{"compound": "SrMnBi₂", "space_group": "I4̄m2", "method": "r2SCAN", "highest spin moment of any atom [μ_B]": 4.095, "expt.": "SrMnBi2 (I4/mmm): ordered moment 3.75 μB (single crystal, for Mn, 10 K, single-crystal neutron diffraction)"}